DFT results

Q: What does DFT-r2SCAN give for a (11-20)-oriented ilmenite-type ZnSiO3 surface (7.1 Å thick)?
A: The ionization potential is 7.30 eV.

Task: estimate the r2SCAN+rVV10 result for orthorhombic Ba4MnCuSi6 [#42] (remark: not the ground state).
Answer: volume 25.6 Å³ per atom

Q: What does DFT-HSE06 give for a neutral W vacancy in Nb4W2RuCu [R-3m] (32-atom cell, from the pure elements) (remark: doubtful: it includes the strain energy of another functional's geometry)?
A: The defect formation energy is 1.63 eV.

Q: What does MS1 give for a (001)-oriented orthorhombic WMo2Ge6 surface [#69] (14.0 Å thick)?
A: The density of states within about 0.2 eV of the Fermi level is 0.582 states/eV per atom.

Q: What does DFT-r2SCAN give for the Cl_Se defect (site 2 of 2) in triclinic Sn6Sb2TeSe3 [#2] (1 in every 9 substituted) (remark: doubtful: the cells may differ in a second way, such as a distortion that only some of them made, so their differences needn't come from the stated change)?
A: The lattice constant a is 4.332 Å, the lattice constant b is 8.844 Å, the lattice constant c is 9.605 Å, the mean distance from the doped site to its 6 nearest neighbours is 3.197 Å and the change in volume per atom is 3.204 %.

Q: What does PET-OMat-S (machine-learned potential) give for hexagonal Mn5Co [#189]?
A: The shear modulus (Hill average) is 105.8 GPa, the Young's modulus (Hill average) is 268.6 GPa, the elastic constant C11 is 359.2 GPa, the elastic constant C12 is 155.8 GPa, the elastic constant C13 is 92.17 GPa and the elastic constant C33 is 353.1 GPa.

Q: What does SOGGA give for a (100)-oriented monoclinic In2AlAs3 surface [#5] (6.3 Å thick)?
A: The electron affinity is 4.66 eV.

Q: What does DFT-HSE06 give for I substituting for S in TiS2 [I41/amd] (1 in 16)?
A: The substitution energy is 0.38 eV.

Q: What does sX-LDA give for a two-dimensional crystal of InPbClI2?
A: The ionization potential is 5.96 eV.

Q: What does r2SCAN+rVV10 give for a (11-20)-oriented hexagonal TiCrAlC surface [#187] (5.8 Å thick)?
A: The density of states within about 0.2 eV of the Fermi level is 0.546 states/eV per atom.

Q: What does SCAN give for monoclinic Ca2Sb2O2Se3 [#12]?
A: The volume is 21.9 Å³ per atom.

Q: What does DFT-HSE06 give for weberite Ca2Sb2O7?
A: The lattice constant a is 7.302 Å, the lattice constant b is 10.22 Å and the lattice constant c is 7.477 Å.
Experimentally, Ca2Sb2O7 (Imma) has a = 7.304, b = 10.225, c = 7.461 Å (298 K, powder X-ray diffraction, on the paper's own axes).

Q: What does r2SCAN+rVV10 give for a (100)-oriented tetragonal Pb3SnSe4 surface [#139] (12.1 Å thick)?
A: The ionization potential is 4.28 eV.

Task: estimate the DFT-PBEsol result for orthorhombic Sc3AlO6 [#36].
Answer: static permittivity 17.0

Q: What does SCAN+rVV10 give for trigonal Sn5Ge2Si5 [#156]?
A: The density of states within about 0.4 eV of the Fermi level is 0.087 states/eV per atom.

Task: estimate the PET-OMAD-S (machine-learned potential) result for tetragonal Ti5V3N2 [#139] (remark: doubtful: the cell and its end members may not have kept one structure).
Answer: energy of mixing from Ti4N and V4N in the Pm-3m structure 13.37 meV/atom

Task: estimate the HISS result for the (11-20) surface of KZnP [P63/mmc] (10.1 Å film).
Answer: ionization potential 4.51 eV

Q: What does AM05 give for cubic MgHfNi4 [#216]?
A: The density of states within about 0.4 eV of the Fermi level is 0.765 states/eV per atom.

Task: estimate the DFT-HSE06 result for the F_N defect (next to 2 Hf and 4 Ti) in orthorhombic HfTi7C2N2 [#25] (1 in every 6 substituted).
Answer: substitution energy 1.05 eV

Task: estimate the r2SCAN+SOC result for the Vac_B^{0} defect (site 2 of 2) in huntite-type YbAl3B4O12 (supercell size: 40 atoms) (remark: 4f levels left out; 4f moments left out).
Answer: net spin moment of the cell 3 μB, largest spin moment on one atom 0.802 μB and largest orbital moment on one atom, in size 0.003 μB

Task: estimate the DFT-HSE06 result for the (11-20) surface of SnGe3Se3Te [R3m] (8.1 Å film).
Answer: surface energy 0.19 J/m²

Q: What does DFT-PBEsol give for a (010)-oriented orthorhombic Pd3Ag2Sn surface [#65] (12.3 Å thick)?
A: The density of states within about 0.2 eV of the Fermi level is 0.219 states/eV per atom.

Q: What does DFT-r2SCAN give for Zr3TaSi2 [Fmm2]?
A: The lattice constant a is 5.237 Å, the lattice constant b is 9.053 Å and the lattice constant c is 9.293 Å.

Q: What does r2SCAN+D4 give for the I_Br^{0} defect (2-fold site) in monoclinic Zn3AsBr2I [#6] (28-site supercell, all Δμ = 0 relative to the elemental phases)?
A: The defect formation energy is 0.45 eV.